Calculations on CeCu2Pb2 [#139] with DFT (LDA) yield a net magnetic moment of 0.19 μB per atom.
With DFT-PBEsol, we obtain for CoFe2Si [#225] a net magnetic moment of 1.06 μB per atom. In the lab, it shows a saturation moment per atom of 1.3 μB (polycrystal, 1.8 K, SQUID saturation magnetization).
Calculations on BaIrAlO6 [#162] with vdW-DF yield a net magnetic moment of 0.00 μB per atom.
Calculations on BaV3O8 [C2/m] (+2% biaxial strain in the (001) plane, other dimensions held) with DFT-HSE06 yield a net magnetic moment of 0.08 μB per atom.